Calculated properties

Crystal & Space group & System & Method & Remark & top zone-centre optical mode [cm⁻¹] & experiment \\
\hline
MoTe2 & - & sheet, +0.5% biaxial strain in its plane & Stillinger-Weber (force field) & without LO-TO splitting & 331 & - \\
BaS$_3$Zr & P3m1, no. 156 & - & MACE-MPA-0 (machine-learned potential) & without LO-TO splitting & 370 & - \\
WTiSi2 & P-6m2 & - & DFT (PBE) & without LO-TO splitting & 413 & - \\
3R-CaSi$_2$ & - & - & DFT (PBEsol) & without LO-TO splitting & 419 & CaSi2 (layered Zintl phase, R-3m): highest zone-centre phonon = 415 cm⁻¹ (powder, Raman spectroscopy) \\
AsIn$_2$P & P3m1, no. 156 & +2% isotropic strain within the (0001) plane & PET-OMat-S+D3(BJ) (machine-learned potential) & without LO-TO splitting & 311 & - \\
Al$_3$As$_2$Sb & P3m1, no. 156 & -1.5% uniaxial deformation along [0001] & PET-MAD-S 1.6 (machine-learned potential) & without LO-TO splitting & 375 & - \\
AlCuSn & Fmmm, no. 69 & - & PET-MAD-S 1.6 (machine-learned potential) & without LO-TO splitting & 233 & - \\
GeSi & R$\bar{3}$m, no. 166 & -1% isotropic strain within the (0001) plane & GFN1-xTB (tight binding) & without LO-TO splitting & 452 & Si0.5Ge0.5 (diamond-type random alloy, Fd-3m): highest zone-centre phonon = 490 cm⁻¹ (film, 300 K, Raman scattering) \\
GaGeHSr & P3m1, no. 156 & under biaxial strain of +2% in the (10$\bar{1}$0) plane, other dimensions fixed & DFT (PBEsol) & without LO-TO splitting & 1070 & - \\
SnZr3SSe7 & P3m1 & - & GFN1-xTB (tight binding) & doubtful: it relaxed to a cell whose proportions differ from the given one's by over 8%; without LO-TO splitting & 264 & - \\
NbO & Pm-3m & +2% biaxial strain in the (001) plane & DFT (PBE) & without LO-TO splitting & 499 & - \\
SSe$_2$Zn$_3$ & P3m1, no. 156 & +0.5% uniaxial deformation along [1$\bar{1}$00] & DFT (PBEsol) & without LO-TO splitting & 308 & - \\
wurtzite AlP & P6$_3$mc, no. 186 & - & DFT (PBE) & without LO-TO splitting & 427 & - \\
CoCu7In4 & P-3m1 & - & PET-OMat-S (machine-learned potential) & without LO-TO splitting & 190 & - \\
Ruddlesden-Popper Sr2SnO4 & I4/mmm & - & PET-OMAD-S (machine-learned potential) & without LO-TO splitting & 698 & - \\
MoSi3C4 & P3m1 & - & DFT (PBEsol) & without LO-TO splitting & 819 & - \\
Li2PbNAs & P4/mmm & +0.5% biaxial strain in the (001) plane & DFT (PBE) & without LO-TO splitting & 497 & - \\
zincblende GaSb & F$\bar{4}$3m, no. 216 & +3% uniaxial deformation along [110] & DFT (PBE) & without LO-TO splitting & 209 & unstrained GaSb (zinc blende, F-43m): highest zone-centre phonon = 225.6 cm⁻¹ (Raman scattering) \\
Al1 Ga1 In2 O6 & P-6m2, hexagonal & at 8 GPa & DFT-LDA & without LO-TO splitting & 781 & - \\
C$_6$Si$_5$Sn & P3m1, no. 156 & - & GFN1-xTB (tight binding) & without LO-TO splitting & 881 & - \\
4H-Ge & P6$_3$/mmc, no. 194 & - & GFN1-xTB (tight binding) & without LO-TO splitting & 231 & Ge (diamond, Fd-3m): highest zone-centre phonon = 300.6 cm⁻¹ (Raman) \\
Al4SbP3 & P-43m & +2% uniaxial strain along [001], other dimensions held & MACE-MPA-0+D3(BJ) (machine-learned potential) & without LO-TO splitting & 388 & - \\
AsBInSb & R3m, no. 160 & - & DFT (PBE) & without LO-TO splitting & 580 & - \\
La$_5$Sb$_3$ & P6$_3$/mcm, no. 193 & with the lattice vectors of La$_5$Pb$_3$ & DFT (r2SCAN) & without LO-TO splitting & 137 & - \\
BiSbTe$_2$ & P3m1, no. 156 & -1.2% isotropic strain within the (0001) plane & PBE+D3(BJ) & without LO-TO splitting & 163 & - \\
Ru & P6$_3$/mmc, no. 194 & - & vdW-DF-cx & without LO-TO splitting & 232 & - \\
AlAsInSb & Pmm2, no. 25 & with the lattice vectors of InAlPSb & DFT (PBEsol) & without LO-TO splitting & 342 & - \\
NbS$_2$ & - & ultrathin sheet & DFT (PBEsol) & without LO-TO splitting & 388 & - \\
monoclinic NiP$_2$ & - & - & MACE-MPA-0+D3(BJ) (machine-learned potential) & without LO-TO splitting & 401 & - \\
AsF$_5$ & I4/m, no. 87 & - & r²SCAN+D3(BJ) & without LO-TO splitting & 774 & - \\
AsGaInSb & Pmm2, no. 25 & +1.5% isotropic strain within the (001) plane & PBEsol+D3(BJ) & without LO-TO splitting & 224 & - \\
Mg3ZnO4 & C2/m & - & rigid-ion Morse (force field) & without LO-TO splitting & 698 & - \\